Calculated properties

## antifluorite Li₂Te
PBE0@PBE results
calculated E_g (direct): 4.611 eV

## Ag₂Ga₂SeS₃ (P1), P1 ordering, 58% unlike pairs
PBEsol results
V/N: 21.7 Å3/atom

## GaAlN2 (P3m1), +2.4% biaxial strain in the (0001) plane, other dimensions held
PET-MAD-S 1.6+D3(BJ) (machine-learned potential) results
elastic strain energy: 18.32 meV per atom
average in-plane stress (tensile positive): 10.80 GPa

## MoSi₂ (P6₂22), at the lattice parameters of CrSi₂
PBEsol results
mean NN distance: 2.453 Å
Mo-site bond length averaged over the 10 nearest neighbours: 2.501 Å

## Au₂CuSn₃ (C2/m), under uniaxial strain of +2% in the [010] direction
PBEsol results
remark: doubtful
elastic strain energy: 0.806 meV per atom

## Ag₆GaSn (Pmm2), (001) in-plane biaxial strain of +1.5%
PBEsol results
DOS within ~0.2 eV of E_F: 0.278 states/eV per atom
average in-plane stress (tensile positive): 1.968 GPa

## Mo2S3Se, sheet, -1.2% biaxial strain in its plane
PET-OMat-S (machine-learned potential) results
elastic strain energy: 3.923 meV per atom
average in-plane stress (tensile positive): -1.784 N/m

## hexagonal CsMgCl₃, under uniaxial strain of +0.75% in the [0001] direction
LDA results
effective mass of electrons: 0.34 m_e

## CrN (P6₃/mmc)
LDA results
E_form: -0.95 eV per atom
observed: CrN (Fm-3m): formation enthalpy = -117.2 kJ/mol (298 K)

## Rb₅PI₂ (P4/mmm)
PBE results
harmonic mean of the directional hole effective masses: 1.968 m_e

## Li3In (Fm-3m)
PBE results
lattice constant a: 6.646 Å
mass density: 3.070 g/cm^3
mean NN distance: 2.878 Å
shortest In–neighbor distance in the first coordination shell: 2.878 Å
longest In bond length in the first coordination shell: 2.878 Å

## β-Si₃N₄, starting from the P63/m structure
LDA results
calculated E_g (direct): 4.280 eV
observed: Si3N4 (Fd-3m): band gap = 5.05 eV

## B2 CoTi (Pm-3m)
EAM (force field) results
V/N: 14.2 Å3/atom

## GdYSb₂ (R3̄m)
PBEsol results
largest local magnetic moment (spin contribution): 6.949 μB

## RuIrNi (I4mm), at the lattice parameters of RuCoNi
PBEsol results
mean NN distance: 2.477 Å
Ir-site bond length averaged over the 12 nearest neighbours: 2.539 Å

## TaNbN (P4/nmm), (110) in-plane biaxial strain of -1%
PBEsol results
V/N: 12.7 Å3/atom

## Au₅HCl₄ (I4/mmm), 1.5 GPa
B3LYP results
calculated bandgap energy: 1.26 eV

## Se (Pbam)
PBE+D3(BJ) results
DOS within ~0.2 eV of E_F: 0.469 states/eV per atom
energy relative to the C2/m phase: 3.47 meV per atom

## GaVO4 (Cmmm)
SevenNet-l3i5 (machine-learned potential) results
bulk modulus K: 175 GPa

## HfZrTi2Se8 (Pmm2)
PBEsol results
E_form: -1.04 eV per atom

## α-MnTe (P63/mmc), -3% biaxial strain in the (0001) plane
PBE results
V/N: 22.4 Å3/atom
observed: unstrained MnTe (P63/mmc): volume = 25.08 Å³/atom (diffraction)

## Ca₃Mg₃N₄ (P2/m)
PBEsol results
remark: doubtful: it includes the strain energy of another functional's geometry
E_form: -0.77 eV per atom

## CrMnO₄ (Cmmm), under uniaxial strain of -2.25% in the [100] direction
PBEsol results
net spin moment: 0.15 μB per atom
observed: unstrained Mn0.5Cr0.5O2 (alloy, orthorhombically distorted rutile, CaCl2 type, Pnnm): saturation moment per atom = 0.107 μB

## Nb₂VN₃ (P6̄m2), (0001) biaxial strain, ε_∥ = +3.6%, ε_⊥ = 0
rSCAN results
DOS within ~0.4 eV of E_F: 0.215 states/eV per atom

## HfGeTiO6 (Imm2)
PBEsol results
E_form: -2.51 eV per atom

## cinnabar-type HgSe (P3221)
PBE+D3(BJ) results
V/N: 25.7 Å3/atom
observed: HgSe (F-43m): volume = 28.07 Å³/atom (diffraction)

## ZnHfF₆ (Fm3̄m), (110) in-plane biaxial strain of -3.6%
PBE results
mass density: 4.573 g/cm^3
mean NN distance: 1.980 Å
shortest Zn–neighbor distance in the first coordination shell: 1.934 Å
longest Zn bond length in the first coordination shell: 2.064 Å
perpendicular strain ε_⊥ along the (110) normal: 3.879 %

## LaYO₃ (P3m1), (0001) in-plane biaxial strain of +2.4%
PET-OMat-S (machine-learned potential) results
V/N: 15.5 Å3/atom

## In3PAs2 (I-4m2), +1.5% biaxial strain in the (001) plane
PBEsol results
V/N: 27.6 Å3/atom

## CoAuSn₈ (C222)
PET-OMat-S (machine-learned potential) results
E_form: -0.09 eV per atom

## Ru4GeSi3 (R3)
PET-OMat-S (machine-learned potential) results
lowest Γ-point phonon frequency excluding acoustic modes (imaginary reported as negative): 135.3 cm⁻¹

## NbWGeSi₃ (Cm), 2 GPa
r²SCAN results
V/N: 14.3 Å3/atom